Computed values

Formula	Symmetry	System	Theory	Remark	Result	observed
ordered Sn0.5Si0.5O2	P321	-	DFT (PBEsol)	-	me* 0.64 m_0	-
MnCo2Fe8	C2/m	-	MACE-MPA-0 (machine-learned potential)	without LO-TO splitting	maximum zone-center phonon frequency (no LO-TO splitting) 274 cm^-1	-
C4H8N10O8	P-1	under 3 GPa	DFT-LDA	doubtful	me* 3.43 m_0	-
SnF4	C2/c	-	r2SCAN+D3(BJ)	doubtful	V/N 10.9 Å3/atom	SnF4 (I4/mmm): volume = 13.01 Å³/atom (diffraction)
B2Al5As4P3	R3m	-	DFT (PBEsol)	-	V/N 19.2 Å3/atom	-
Pb3SnSe4	C2/m	at 2 GPa	PBE0	-	calculated Eg^dir 0.798 eV	-
Cu6In2SnSb	P-6m2	-	r2SCAN meta-GGA	-	formation energy from the elements 0.09 eV per atom	-
Ga4NP2As	Pmm2	-	HSE06 hybrid DFT	-	calculated Eg^dir 0.952 eV	-
YScCu2Te4	P2/m	-	MACE-MPA-0+D3(BJ) (machine-learned potential)	-	incompressibility 47 GPa	-
hexagonal CsNiF3	P63/mmc	in the ferromagnetic phase	r2SCAN meta-GGA	-	magnetic moment per atom 0.40 μB/atom	CsNiF3 (phase not stated): saturation moment per atom = 0.12 μB (4.2 K, not the form ordering near 2.7 K)
HHgOF	Pmn21	-	DFT (PBEsol)	doubtful: the gap is so narrow that the bands may be inverted	harmonic mean of the directional hole effective masses 1.311 m_0	-
LaY2RhPd2In3	Amm2	-	DFT-LDA	-	DOS near EF (about ±0.2 eV) 0.695 states/eV per atom	-